Computed values

## MgPb2SnSe4 (C2/m), (010) surface, 10.4 Å film
r2SCAN+rVV10 results
surface energy: 0.57 J/m²

## CaMg14Zr (P-6m2, hexagonal), neutral Ca_Mg (next to 2 Ca and 10 Mg), 32-atom cell, from the pure elements
HSE06 hybrid DFT results
remark: doubtful: it includes the strain energy of another functional's geometry
formation energy: 0.61 eV

## Ca2HgBr6 (C2/m, monoclinic)
r2SCAN+D3(BJ) results
lattice constant a: 14.48 Å
lattice constant b: 4.165 Å
lattice constant c: 9.586 Å

## ZrF4 (P21/c, monoclinic)
HSE06 hybrid DFT results
lattice constant a: 5.596 Å
lattice constant b: 5.613 Å
lattice constant c: 7.985 Å
density: 4.597 g/cm³
mean distance to the nearest neighbour: 2.066 Å
β of the conventional cell: 105.6 °
expt.: a = 5.554, b = 5.639, c = 7.973 Å (293 K, X-ray diffraction, on the paper's own axes); ZrF4 (C2/c): density 4.5 g/cm³

## YZn6Ga2 (P4/mmm, tetragonal), Ti_Y, 1 in 4
r2SCAN+SOC results
density of states within about 0.4 eV of the Fermi level: 0.272 states/eV per atom

## CaSn2Te3 (P-3m1), (10-10) surface, 15.4 Å film
WC results
ionization potential: 4.81 eV

## Y2RuCo (Fm-3m, cubic), (110)-oriented surface, 11.8 Å film
r2SCAN meta-GGA results
remark: doubtful
work function: 3.41 eV

## Zn2SiO4 (I-42m, tetragonal), (101)-oriented surface, 8.1 Å film
HSE06 hybrid DFT results
electron affinity: 3.48 eV